First-principles data

Task: estimate the r²SCAN+rVV10 result for WHgI₆ (P4₂/mcm).
Answer: largest atom-resolved magnetic moment 0.52 Bohr magnetons, saturation magnetisation μ_0M_s 0.01 T, magnitude of the spin polarisation P at the Fermi energy 53 % and energy of the lowest non-ferromagnetic order relative to the ferromagnetic state 7 meV per magnetic atom

Q: What does r2SCAN give for Re₄Al₆La₆Sr₆Ba₃O₃₅ (C2/m)?
A: The largest atom-resolved magnetic moment is 1.14 Bohr magnetons, the saturation magnetisation μ_0M_s is 0.00 T and the energy of the lowest non-ferromagnetic order relative to the ferromagnetic state is -368 meV per magnetic atom.

Q: What does r2SCAN give for Ti₂Mn₂BiSr₃O₁₂ (Cc)?
A: The largest atom-resolved magnetic moment is 3.06 Bohr magnetons, the saturation magnetisation μ_0M_s is 0.35 T, the magnitude of the spin polarisation P at the Fermi energy is 100 % and the energy of the lowest non-ferromagnetic order relative to the ferromagnetic state is 24 meV per magnetic atom.

Q: What does r2SCAN give for Co₉Si₄B₂ (I4̄2m)?
A: The largest atom-resolved magnetic moment is 0.85 Bohr magnetons, the saturation magnetisation μ_0M_s is 0.50 T, the magnitude of the spin polarisation P at the Fermi energy is 17 % and the energy of the lowest non-ferromagnetic order relative to the ferromagnetic state is 44 meV per magnetic atom.

Q: What does r²SCAN+U+rVV10 give for Cu₄GeSi₃O₁₂ (Pmm2)?
A: The largest atom-resolved magnetic moment is 0.73 Bohr magnetons, the saturation magnetisation μ_0M_s is 0.00 T and the energy of the lowest non-ferromagnetic order relative to the ferromagnetic state is -7 meV per magnetic atom.

Task: estimate the r2SCAN result for V2O3 (Ia-3) (remark: the magnetic order is undecided).
Answer: largest atom-resolved magnetic moment 1.65 Bohr magnetons, saturation magnetisation μ_0M_s 0.91 T, magnitude of the spin polarisation P at the Fermi energy 100 % and energy of the lowest non-ferromagnetic order relative to the ferromagnetic state 3 meV per magnetic atom
As measured, V2O3 (Ia-3) has an ordered moment of 0.71 μB (cubic bixbyite, for V, 4 K, neutron powder diffraction).

Task: estimate the r2SCAN result for HfLaO (P3̄) (remark: the magnetic order is undecided).
Answer: largest atom-resolved magnetic moment 0.06 Bohr magnetons, saturation magnetisation μ_0M_s 0.00 T, magnitude of the spin polarisation P at the Fermi energy 12 % and energy of the lowest non-ferromagnetic order relative to the ferromagnetic state 0.0 meV per magnetic atom

Q: What does r²SCAN+U give for CoCsO₂ (Fdd2)?
A: The largest atom-resolved magnetic moment is 2.69 Bohr magnetons, the saturation magnetisation μ_0M_s is 0.00 T and the energy of the lowest non-ferromagnetic order relative to the ferromagnetic state is -280 meV per magnetic atom.
When CoCsO2 (Cmce) is measured, the ordered moment is 2.628 μB (for Co, 300 K, neutron powder diffraction).

Q: What does r2SCAN give for Tc₃Nb₄TiSr₄K₄O₂₄ (P4̄3m) (remark: the magnetic order is undecided)?
A: The largest atom-resolved magnetic moment is 1.55 Bohr magnetons, the saturation magnetisation μ_0M_s is 0.07 T and the energy of the lowest non-ferromagnetic order relative to the ferromagnetic state is -101.4 meV per magnetic atom.

Task: estimate the r²SCAN+U result for MnCo₂SiO₆ (P2₁/c) (remark: the magnetic order is undecided).
Answer: largest atom-resolved magnetic moment 2.61 Bohr magnetons, saturation magnetisation μ_0M_s 0.00 T and energy of the lowest non-ferromagnetic order relative to the ferromagnetic state -21 meV per magnetic atom

Task: estimate the r²SCAN+U result for CrDyTeO₆ (P3̄1c) (remark: 4f moments left out).
Answer: largest atom-resolved magnetic moment 2.43 Bohr magnetons, saturation magnetisation μ_0M_s 0.00 T and energy of the lowest non-ferromagnetic order relative to the ferromagnetic state -5 meV per magnetic atom

Q: What does r2SCAN give for CrGe2 (P4/mmm)?
A: The largest atom-resolved magnetic moment is 2.17 Bohr magnetons, the saturation magnetisation μ_0M_s is 0.00 T, the magnitude of the spin polarisation P at the Fermi energy is 0.00 % and the energy of the lowest non-ferromagnetic order relative to the ferromagnetic state is -26.6 meV per magnetic atom.